1. the aqueous cleavage of the Si-N bond of SiH(OH)2-NHSiH3 (a cluster model of silicon nitride) by OH⁻, 3 further explicit waters, etchant at 1 mol/L, associative path: ωB97M-V/SMD//B3LYP-D4 (remark: this method missed its lab check) Gibbs energy of the reactant complex relative to the separated reactants (25 °C) -5.3 kJ/mol, Gibbs energy of the first transition state relative to the separated reactants (Si-O forms and 2 H transfers, 25 °C) 41.9 kJ/mol, Gibbs energy of the first intermediate relative to the separated reactants (adduct, 25 °C) 13.4 kJ/mol, Gibbs energy of the second transition state relative to the separated reactants (H transfer, 25 °C) 42.7 kJ/mol, Gibbs energy of the second intermediate relative to the separated reactants (adduct, 25 °C) 34.7 kJ/mol, Gibbs energy of the product complex relative to the separated reactants (25 °C) -38.2 kJ/mol
2. pair of neutral Na and Hf atoms in vacuum, collision treated classically, repulsive wall only, lowest state found, as a function of relative translational energy: scalar-relativistic r2SCAN (remark: not checked against measurements) momentum-transfer cross section (at 100 eV) 3.59 Å², momentum-transfer cross section (at 300 eV) 2.07 Å², momentum-transfer cross section (at 1000 eV) 1.07 Å², momentum-transfer cross section (at 3000 eV) 0.535 Å²
3. low-density amorphous InGaZnO4 (5.24 g/cm³), O atom (bonded to 3 In at 2.07 to 2.12 Å), no defects, quench #1: LAK on r2SCAN geometries (remark: such values missed their lab check; a learned potential made the glass) quadrupole coupling C_Q of ¹⁷O 4.17 MHz
4. diamond cubic elemental silicon, Pd substitutional, total spin moment of 1 μB in the +1 charge state and 0 μB in the 0 charge state: DD-r2SCAN (remark: the spin is unsure; such values missed their lab check) relaxation energy (charge +1, from the geometry of charge 0) 0.15 eV, Huang Rhys factor (charge +1, from the geometry of charge 0) 12, effective phonon energy (charge +1, along the +1/0 configuration coordinate) 13 meV, relaxation energy (charge 0, from the geometry of charge +1) 0.19 eV, Huang Rhys factor (charge 0, from the geometry of charge +1) 10, effective phonon energy (charge 0, along the +1/0 configuration coordinate) 18 meV
5. bare NiSi(010), in the setting Pnma, whose b is the shortest axis, F atom (bonded to W; F-W 1.83 Å; one of 2 alike) of intact adsorbed WF6, coverage 0.89 per nm²: r2SCAN on r2SCAN+rVV10 geometries (remark: the thin slab distorts; the surface is metastable, as it has a lower form; partly dissociated, with a bond stretched by over 18%; at best metastable, as a reacted form is lower) Bader charge of F (ground state) -0.59 e, Bader charge of F (with the core hole, counting its charge) 0.03 e, adsorbate's gain of Bader electrons with the core hole (which overstates the charge transfer) 0.78, range of the initial-state F 1s shifts over the like atoms (highest less lowest) 0.12 eV
6. gaseous CoCl2(NMe3): ωB97M-V//PBE0-D3(BJ) ground-state spin multiplicity 4
7. 4H-carborundum, migration of the O(C)–V(C) pair, path: the lowest for long-range travel within one plane, charge 0: DFT-HSE06 (remark: not checked against measurements) migration barrier 3.27 eV
8. Si adatom on the Hf/Si-terminated (101) surface of CuAl2-type Hf2Si, ideal bulk truncation, energetically most favorable termination: r2SCAN + transition-state theory with r2SCAN vibrations (remark: this method missed its lab check on pure metals' adatoms; may include the magnetism of the slab's underside; this ideal face wouldn't be stable in equilibrium) log10 of the defect's own diffusion coefficient in cm²/s at 300 °C (along [-1-11]) -24.4
9. the reaction MoO((CH3)3CN)* → MoO* + (CH3)3CN* on Mo(111): optB88-vdW//rev-vdW-DF2 (remark: this method puts whole depositions too far uphill) reaction energy (each species adsorbed separately) 0.75 eV
10. O3 adsorbed on bare C54-TiSi2(001), coverage 0.64 per nm², reacted: split into 3 × O (on Si and Ti), 2 O-O bonds opened: r2SCAN+rVV10 (remark: may include a relaxation of the slab itself; the thin slab distorts; the surface is metastable, as it has a lower form) nonlocal dispersion term of the adsorption energy -0.11 eV
11. gas-phase dissociative ionization e⁻ + AsH2(vinyl) → AsH2⁺ + C2H3 + 2 e⁻: CCSD(T)//ωB97X-D3(BJ) (remark: not checked against measurements) thermochemical threshold energy at 0 K 12.35 eV
12. Zr-doped Pca21 HfO2, 75% of cation sites, with (010)-layered dopants occupying adjacent cation planes in sequence, homogeneous switching via polar/spacer layer exchange, stress-free Zr24Hf8O64 cell: r2SCAN+rVV10 mean travel of the anions relative to the cations 0.576 Å, effective charge of an anion over its travel -1.96 e
13. lone manganese atom on a free-standing one-layer 1T-HfSe2 membrane with two Se vacancies, one in each face and as near each other as possible: HSE06+rVV10 on r2SCAN+rVV10 geometries (remark: not checked against measurements; the top is a crossing of two electronic states; the empty opening is metastable; assumes that the spin changes freely) barrier to pass through the sheet from where it lands 1.38 eV
14. CH2CHCH on the (111) surface of rhodium: r2SCAN+rVV10//rev-vdW-DF2 (remark: the same calculation in rev-vdW-DF2 missed its lab check; the slab's lower magnetic state isn't used) formation energy (against CH4(g) and H2(g)) 2.42 eV
15. amorphous SiO2 film surface with an areal OH density of 4.1/nm², reaction [C2H3O2]* + HfCp2Me2 → Me* + [C2H3O2]Hf(C5H5)2Me (HfCp2Me2 = bis(cyclopentadienyl)dimethylhafnium) at a full inhibitor layer of acetic acid (bound by AcOH + OH* → C2H3O2* + H2O; 3.4 per nm²), less one molecule per cell,, simulation cell cross-section 1.45 nm²: optB88-vdW//r2SCAN+rVV10 (remark: not checked against measurements; from a constrained structure, not a true saddle; one patch of a glass that a learned potential made; the slab has a lower form; the true top may be higher) transition-state energy (relative to the separated reactants) 0.82 eV, activation barrier (from the adsorbed state) 1.84 eV
16. cubic Nb (columbium) (space group Im-3m), isolated [111] nanowire with a diameter of 0.75 nm, made, longitudinal transport at 300 K, 7 atoms per period: RPBE on rescaled r2SCAN geometries (remark: not checked against measurements) ballistic conductance 8.92 G₀, ballistic conductance per cross-sectional area 1.53 ×10¹⁵ S/m², ratio to the bulk's ballistic conductance per area 0.835, ratio to the bulk's conductivity (at the same constant relaxation time) 0.771, share of the ballistic conductance in the majority spin channel 50 %
17. zinc-blende GaAs (space group F-43m), Si on Ga's site, charge +1, no free-carrier scattering, 1e20 defects/cm³: PBEsol (partly with r2SCAN force constants) + T-matrix and Boltzmann transport (remark: the same calculation in r2SCAN missed its lab check on dopants that give free carriers; the defect's scattering is probably a little low) lattice thermal conductivity at 300 K (free paths limited by boundaries to 20 nm) 5.51 W/(m K), lattice thermal conductivity at 300 K (free paths limited by boundaries to 100 nm) 11.5 W/(m K), lattice thermal conductivity at 300 K (free paths limited by boundaries to 1000 nm) 21.5 W/(m K)
18. ferroelectric t-KNbO3(001) (P4mm) between (001)-oriented gold plates with no voltage across them, 17 cation planes thick, ending in KO, fcc Au strained to fit the film, abrupt single-domain model: r2SCAN+rVV10 (remark: not checked against measurements) lower principal strain of the electrode to fit the film (positive if tensile) -3.5 %, higher principal strain of the electrode to fit the film (positive if tensile) -3.5 %
19. gaseous SbH2Cl⁺, doublet, rearranged, cation of: chlorodihydridoantimony: ωB97X-D3(BJ) zero-point energy 0.397 eV
20. Al2Ti (space group Cmmm), interstitial Al, Al-Al dumbbell on Al's site, oriented about ⟨100⟩, with the a axis shorter than b: DFT-r2SCAN relaxation volume (96-site supercell) 23.1 Å³
21. gas-phase dissociation Hdmpd⁺ → CH3CCHC(CH2)CH3 + CH3⁺, parent molecule: 2,4-dimethyl-1,3-pentadiene: ωB97M-V//ωB97X-D3(BJ) (remark: not checked against measurements) dissociation energy at 0 K 6.02 eV
22. regular Al-O bond near the a-Al2O3/a-SiO2 interface, 0.6 Å into the amorphous Al2O3 from interface 1, total charge 0, reaction: Al-O + H2 → Al-H + H-O: HSE06 + transition-state theory with a kT/h prefactor (remark: one path at one site in one model; not checked against measurements) log10 of the zero-point-corrected forward rate per second (at 125 °C) -11.3, log10 of the zero-point-corrected forward rate per second (at 400 °C) -1.2, log10 of the zero-point-corrected reverse rate per second (at 125 °C) 4.9, log10 of the zero-point-corrected reverse rate per second (at 400 °C) 8.4
23. silylation channel of the gas-phase TiBr4 + Si2Cl6 reaction leading to Ti(SiCl3)Br3 + SiBrCl3: PBE0-D3(BJ)//ωB97X-D3(BJ) (remark: not checked against measurements) activation enthalpy at 298 K (from separated reactants, singlet path) 207.3 kJ/mol
24. 180° domain wall on (100) in ferroelectric orthorhombic Pca2_1 HfO2 with N substituted for O at the wall, tetragonal mode preserved across the wall, polar layers in registry, charge state -1, defect at (0.25, 0.25, 0.25) in the nonpolar parent cell, 4-fold coordinated O site, one defect per 51 Å² of wall, wall motion with O remaining inside its cation tetrahedron: r2SCAN+rVV10 (remark: not checked against measurements; depends on the cell's width) barrier for the same area of wall without the defect 0.308 eV
25. N2 on clean Cu2O(111), not dissociated, surface concentration 0.81E14 cm-2: r2SCAN+rVV10 (remark: distant slab atoms move, so it may depend on the cell's size; the surface is metastable, as it has a lower form) shortest bond from adsorbate N to surface Cu 1.81 Å, largest change in N-N bond length on adsorption 0.010 Å
26. Ti(CH3CH(CH2)CH3)(CH3)Cl2 adsorbed on Al-terminated γ-TiAl(110): rev-vdW-DF2 (remark: this method missed its lab check) formation energy (against Ti(s), CH4(g), HCl(g) and H2(g)) -1.42 eV
27. CsCl-type LaAg (space group Pm-3m), r2SCAN structure: r2SCAN + spin-orbit coupling (remark: the lattice has imaginary phonons at 295 K in one or more functionals) product ρλ of resistivity and mean free path (constant mean free path) 12.2 ×10⁻¹⁶ Ω m²
28. gaseous IrBr4: PBE0-D3(BJ) (remark: a ground state's spin is unsure) dipole moment 0.00 D, HOMO energy -7.43 eV, computed HOMO-LUMO gap 2.71 eV, zero-point energy 7.9 kJ/mol, standard entropy at 298 K 427 J/(mol K), harmonic wavenumber of the strongest infrared band 263 cm-1
29. vapor-phase conversion of SiH2Cl2 and Al(CH3)3 into SiHCl2CH3 and AlH(CH3)2 by exchange of ligands: ωB97M-V//ωB97X-D3(BJ) (remark: not checked against measurements) activation enthalpy at 298 K (from separated reactants, singlet path) 63.4 kJ/mol
30. cubic AgLi2Sn (space group F-43m): DFT-r2SCAN lattice constant a 6.543 Å; vs measured: a = 6.552 Å (Li2EX series)
31. W native oxide, modeled as a-WO3 with 4.1 OH/nm², reaction OH* + BuPO3H2 → O2P(OH)Bu* + H2O (BuPO3H2 = butylphosphonic acid), at a gas pressure of 10 Pa, in a 1.46 nm² simulation cell: transition-state theory on optB88-vdW//r2SCAN+rVV10 (remark: r2SCAN+rVV10 missed its lab check on sticking probabilities; an upper limit; from a constrained structure, not a true saddle; one patch of a glass that a learned potential made; with estimated vibrations) log10 of the net rate per site in s⁻¹, ignoring competing reactions (150 °C) -0.8, log10 of the net rate per site in s⁻¹, ignoring competing reactions (250 °C) 1.6, log10 of the net rate per site in s⁻¹, ignoring competing reactions (350 °C) 1.7, log10 of the net rate per site in s⁻¹, ignoring competing reactions (450 °C) 1.0
32. aqueous cleavage of the Si-O bond of Si(OH)2-O in the ring Si(OH)2O(SiH2O)2 (a cluster model of strained SiO2) by water (helped by H3PO4), 1 M etchant, 3 more waters treated explicitly, associative channel: ωB97M-V/SMD//B3LYP-D4 (remark: this method missed its lab check) gas-phase electronic part of the Gibbs energy barrier at 25 °C -51.0 kJ/mol, continuum solvation part of the Gibbs energy barrier at 25 °C 64.7 kJ/mol, zero-point part of the Gibbs energy barrier at 25 °C 6.4 kJ/mol, thermal enthalpy part of the Gibbs energy barrier at 25 °C -6.4 kJ/mol, entropic (-TΔS) part of the Gibbs energy barrier at 25 °C 69.4 kJ/mol